Crystal; Symmetry; experimental value; Functional; Remark; Result
Fe5MgO9; P21/c; -; r2SCAN+U; -; "highest magnetic moment on any atom 3.89 μB; magnetisation μ_0M 0.00 T; ferromagnetic stabilization energy relative to the lowest competing magnetic order -201 meV per magnetic atom"
Lu2GdH3O3; P-6; -; HSE06 hybrid DFT; the magnetic order is undecided; "highest magnetic moment on any atom 6.85 μB; magnetisation μ_0M 0.00 T; ferromagnetic stabilization energy relative to the lowest competing magnetic order -1 meV per magnetic atom"
Ir2Ru4Pt3Cu3O24; Immm; -; r2SCAN meta-GGA; the magnetic order is undecided; "highest magnetic moment on any atom 0.76 μB; Fermi-level spin polarization magnitude 6 %"
Al4Ti5Mg; P4/m; -; r2SCAN meta-GGA; -; "highest magnetic moment on any atom 0.84 μB; magnetisation μ_0M 0.00 T; Fermi-level spin polarization magnitude 0.00 %; ferromagnetic stabilization energy relative to the lowest competing magnetic order -8 meV per magnetic atom"
CaLa2Co; Pnma; -; r2SCAN meta-GGA; the magnetic order is undecided; "highest magnetic moment on any atom 0.05 μB; magnetisation μ_0M 0.04 T; Fermi-level spin polarization magnitude 10 %"
MnNb3O6; P6322; -; r2SCAN meta-GGA; -; "highest magnetic moment on any atom 4.11 μB; magnetisation μ_0M 0.41 T; Fermi-level spin polarization magnitude 66 %; ferromagnetic stabilization energy relative to the lowest competing magnetic order 21 meV per magnetic atom"
Ni7Sr14O27; Immm; -; r2SCAN+U; -; "highest magnetic moment on any atom 0.94 μB; magnetisation μ_0M 0.04 T; Fermi-level spin polarization magnitude 99 %; ferromagnetic stabilization energy relative to the lowest competing magnetic order 4 meV per magnetic atom"
Mn5Ir4B24; P2/m; -; r2SCAN meta-GGA; the magnetic order is undecided; "highest magnetic moment on any atom 0.75 μB; magnetisation μ_0M 0.03 T; Fermi-level spin polarization magnitude 8 %; ferromagnetic stabilization energy relative to the lowest competing magnetic order -9 meV per magnetic atom"
Al6Ru8Ta3Si; Cmmm; -; r2SCAN meta-GGA; the magnetic order is undecided; "highest magnetic moment on any atom 0.10 μB; magnetisation μ_0M 0.03 T; Fermi-level spin polarization magnitude 58 %"
V2Ni2SrO8; R-3; -; r2SCAN+U; -; "highest magnetic moment on any atom 1.68 μB; magnetisation μ_0M 0.00 T; ferromagnetic stabilization energy relative to the lowest competing magnetic order -24 meV per magnetic atom"
Cr6FeMn5N12; Cmmm; -; r2SCAN meta-GGA; -; "highest magnetic moment on any atom 3.41 μB; magnetisation μ_0M 0.00 T; Fermi-level spin polarization magnitude 0.00 %; ferromagnetic stabilization energy relative to the lowest competing magnetic order -114 meV per magnetic atom"
Dy3Co11B4; P6/mmm; saturation moment per atom = 1.046 μB; r2SCAN meta-GGA; "4f moments left out; the magnetic order is undecided"; "highest magnetic moment on any atom 1.95 μB; magnetisation μ_0M 0.57 T; Fermi-level spin polarization magnitude 54 %; ferromagnetic stabilization energy relative to the lowest competing magnetic order 2 meV per magnetic atom"
Mn5CrN2; Cmmm; -; r2SCAN meta-GGA; -; "highest magnetic moment on any atom 4.01 μB; magnetisation μ_0M 0.86 T; Fermi-level spin polarization magnitude 3 %"
ZrRuTe; P4/nmm; -; r2SCAN meta-GGA; the magnetic order is undecided; "highest magnetic moment on any atom 0.80 μB; magnetisation μ_0M 0.12 T; Fermi-level spin polarization magnitude 10 %; ferromagnetic stabilization energy relative to the lowest competing magnetic order 0.0 meV per magnetic atom"
Ti2PdPb; P4/nmm; -; r2SCAN meta-GGA; the magnetic order is undecided; "highest magnetic moment on any atom 0.95 μB; magnetisation μ_0M 0.00 T; Fermi-level spin polarization magnitude 0.00 %; ferromagnetic stabilization energy relative to the lowest competing magnetic order -3.7 meV per magnetic atom"
CuF2; Pnnm; CuF2 (P21/c): ordered moment = 0.75 μB (for Cu, at 1.9 K, by neutron diffraction, on a powder); r2SCAN+rVV10; -; "highest magnetic moment on any atom 0.78 μB; magnetisation μ_0M 0.33 T; ferromagnetic stabilization energy relative to the lowest competing magnetic order 12 meV per magnetic atom"